Calculated properties

SrCuTaS4 (P21/m), Pd substituting for Cu, 1 in 4 by HSE -> lattice constant a 5.750 Å, lattice constant b 8.956 Å, lattice constant c 7.656 Å, mean distance from the doped site to its 4 nearest neighbours 2.497 Å, change in volume per atom 1.336 %
monoclinic zirconium telluride (ZrTe3) (P2_1/m) by r2SCAN+D3(BJ) -> lattice constant a 5.892 Å, lattice constant b 3.944 Å, lattice constant c 10.22 Å, density 6.691 g/cm³, mean distance to the nearest neighbour 2.887 Å, mean distance from Zr to its 8 nearest neighbours 3.010 Å [measured: a = 5.892, b = 3.923, c = 10.097 Å (powder X-ray diffraction, on the paper's own axes), density = 6970 kg/m³, or 6.97 g/cm³]
tetragonal intermetallic NbIr2Rh (P4/mmm) by r²SCAN -> lattice constant a 3.896 Å, lattice constant c 3.873 Å
trigonal Nb2WSe2Te4 (P3m1) by r2SCAN+rVV10 -> lattice constant a 3.528 Å, lattice constant c 21.44 Å
cubic Laves phase YCo2 (Fd-3m) by r²SCAN -> lattice constant a 7.174 Å [measured: a = 7.231 Å]
trigonal intermetallic TaW4Mo (P-3m1) by r²SCAN -> lattice constant a 4.508 Å, lattice constant c 5.494 Å
rhombohedral rhodium bismuth sulfide (RhBiS2) (R-3m), substitutional O on the S site, 1 in 14 by r²SCAN -> lattice constant a 3.508 Å, lattice constant c 24.10 Å, mean distance from the doped site to its 3 nearest neighbours 2.232 Å, change in volume per atom -2.043 %
D019 Ti3Sn (P6_3/mmc), substitutional vanadium on the Sn site, 1 in 6 by r²SCAN -> lattice constant a 5.859 Å, lattice constant c 4.743 Å, mean distance from the doped site to its 12 nearest neighbours 2.836 Å, change in volume per atom -1.145 %
BaSi2 (P6/mmm), Cs substituting for Ba, 12.5% Cs by r²SCAN -> lattice constant a 4.101 Å, lattice constant c 5.251 Å, mean distance from the doped site to its 12 nearest neighbours 3.633 Å, change in volume per atom 1.808 %
Cs2CdS2 (Ibam), Cu substituting for Cd, 1 in 6 by HSE -> lattice constant a 7.389 Å, lattice constant b 13.99 Å, lattice constant c 6.771 Å, mean distance from the doped site to its 4 nearest neighbours 2.389 Å, change in volume per atom -1.370 %
NdOs4P12 (Im-3), Fe substituting for Os, 1 in 8 by GGA-PBEsol -> lattice constant a 8.010 Å, mean distance from the doped site to its 6 nearest neighbours 2.247 Å, change in volume per atom -1.430 %
monoclinic Pb7S4Se3 (Cm), substitutional Au on the Pb site (site 7 of 7), 1 in 21 by r²SCAN -> lattice constant a 7.440 Å, lattice constant b 4.277 Å, lattice constant c 24.44 Å, mean distance from the doped site to its 6 nearest neighbours 2.962 Å, change in volume per atom -0.637 %